DFT results

- Ga2GeK2O6 (#12), under 9 GPa pressure: PBEsol mean atomic volume 12 A^3/atom
- L12 Pt3Pb (Pm-3m): SCAN mean atomic volume 17 A^3/atom; vs observed: volume = 16.71 Å³/atom (diffraction)
- CsNO3 (Pmmn), +2% biaxial strain in the (100) plane: PBEsol mean atomic volume 18 A^3/atom; vs observed: unstrained CsNO3 (P31): volume = 17.70 Å³/atom (diffraction)
- MoRu (#129): PBEsol mean atomic volume 15 A^3/atom
- CdSSe2Zn2 (#8): Stillinger-Weber (force field) mean atomic volume 23 A^3/atom
- CaSe2Y (#123): PET-OMAD-S (machine-learned potential) mean atomic volume 24 A^3/atom
- AlF2H (#15): r²SCAN mean atomic volume 10 A^3/atom
- Co3GaMg2 (#166), -2% equibiaxial strain in (0001): r2SCAN+rVV10 mean atomic volume 13 A^3/atom
- TaNbSi3C5 (P3m1), at 6 GPa: HSE06 mean atomic volume 12 A^3/atom
- ordered Cs0.75Rb0.25HSe (#1): PBEsol mean atomic volume 31 A^3/atom
- ScAl4N5 (I-4m2), -1.5% uniaxial strain along [100]: r²SCAN mean atomic volume 11 A^3/atom
- MoAl (Cmcm): PET-OMat-S (machine-learned potential) mean atomic volume 15 A^3/atom
- Ca2H8PdPt (#12): TPSS mean atomic volume 11 A^3/atom
- AsBr6KLi2 (#148): r2SCAN+SOC mean atomic volume 31 A^3/atom
- Ge3O4 (#14): rVV10 mean atomic volume 14 A^3/atom
- Sr2AuP (Fm-3m): BLYP mean atomic volume 28 A^3/atom
- B2Na2O6Zr (#166): r²SCAN mean atomic volume 12 A^3/atom
- ITeY (#59): optB88-vdW mean atomic volume 38 A^3/atom
- CHf3MoN3 (#221): HSE06 mean atomic volume 12 A^3/atom
- CGe3Si2SnTa (#8): PBEsol mean atomic volume 21 A^3/atom
- TiZnZr2 (#123): HSE06 mean atomic volume 20 A^3/atom
- ordered Sr0.5Ca0.5Ag (#225): HSE06 mean atomic volume 29 A^3/atom
- ordered La3GeSe1.5S0.5 (#5): r²SCAN mean atomic volume 29 A^3/atom
- Co3Ga2V (#65): MACE-MPA-0 (machine-learned potential) (remark: doubtful: it relaxed to a cell whose proportions differ from the given one's by over 8%) mean atomic volume 12 A^3/atom